DFT results

When Ir2CoYB2 (space group Cmmm, no. 65) (no spin) is calculated with r2SCAN meta-GGA, the atomic volume is 12.4 Å³/atom. We ran DFT (PBE) on In2BaO4 (space group Fd-3m, no. 227) and found that its atomic volume is 16.6 Å³/atom. Experiment gives In2BaO4 (P21/c) a volume of 14.68 Å³/atom (diffraction). We ran r²SCAN+rVV10 on 1T-NbTe2 and found that its atomic volume is 27.2 Å³/atom. Measurements on NbTe2 (C2/m) find a volume of 26.20 Å³/atom (diffraction). We ran r2SCAN meta-GGA on ZrSCl (space group Pmmn, no. 59) and found that its atomic volume is 23.4 Å³/atom. We ran DFT (PBE) on KB2H7 (space group Cm, no. 8) (no spin) and found that its atomic volume is 11.5 Å³/atom. We ran r2SCAN meta-GGA on FeAgF4 (space group R-3, no. 148) and found that its atomic volume is 14.0 Å³/atom. We ran r²SCAN+rVV10 on EuLiSb (space group P6_3/mmc, no. 194) and found that its atomic volume is 25.9 Å³/atom. We ran r²SCAN+rVV10 on InCrF3 (space group P3121) and found that its atomic volume is 14.9 Å³/atom. We ran r²SCAN+rVV10 on LaCa3NaSb4 (space group P2_1, no. 4) (no spin) and found that its atomic volume is 30.0 Å³/atom. When CaSe (space group P63/mmc) is calculated with r2SCAN meta-GGA, the atomic volume is 26.5 Å³/atom. When PuAsSe (space group P4/nmm, no. 129) is calculated with r2SCAN meta-GGA, the atomic volume is 23.1 Å³/atom. We ran r2SCAN meta-GGA on Cu7O8 (space group Fmmm, no. 69) and found that its atomic volume is 11.1 Å³/atom.